DFT results

r2SCAN predicts that Ga₂ScIn₃N₆ (P1) has an average volume per atom of 14 A^3/atom.
r2SCAN+D3(BJ) predicts that HfZr₅S₂Se₁₀ (P1) has an average volume per atom of 25 A^3/atom.
r2SCAN predicts that HfNbC (Cm) has an average volume per atom of 15 A^3/atom.
r2SCAN gives MgS (I4̄3m) an average volume per atom of 28 A^3/atom. Measurements on MgS (Fm-3m) find a volume of 17.61 Å³/atom (diffraction).
r2SCAN+SOC predicts that Zr₂Si (P6̄2m) has an average volume per atom of 20 A^3/atom. When Zr2Si (I4/mcm) is measured, the volume is 19.29 Å³/atom (diffraction).
PBEsol gives W4Ru3Ir (Fmm2) an average volume per atom of 15 A^3/atom.
PBEsol gives CoTeO3 (Pnma) (remark: not the ground state) an average volume per atom of 11 A^3/atom.
SCAN0 gives Mg₄SnGeO₈ (F4̄3m) an average volume per atom of 10 A^3/atom.
SevenNet-0 (machine-learned potential) gives SrLaIr₂Ga₂ (P3̄m1) an average volume per atom of 24 A^3/atom.
PET-OMat-S (machine-learned potential) predicts that MgCd₅Ga₂ (Amm2) (remark: doubtful: it relaxed to a cell whose proportions differ from the given one's by over 8%) has an average volume per atom of 22 A^3/atom.
r2SCAN gives Ti₆Al₂O (P3̄m1) an average volume per atom of 15 A^3/atom.
SevenNet-l3i5 (machine-learned potential) predicts that W₂Mo₈AlNi (P1̄) has an average volume per atom of 16 A^3/atom.
PET-OMat-S (machine-learned potential) predicts that PtPd₄InGe (P4/mmm) has an average volume per atom of 17 A^3/atom.
SOGGA gives pseudobrookite Sc₂TiO₅ an average volume per atom of 12 A^3/atom.
r2SCAN+rVV10 predicts that Ca₂Rh₆B (Fm3̄m) has an average volume per atom of 15 A^3/atom.
PBEsol predicts that YTaO4 (I41/amd) has an average volume per atom of 14 A^3/atom. As measured, YTaO4 (P2/c) has a volume of 12.21 Å³/atom (diffraction).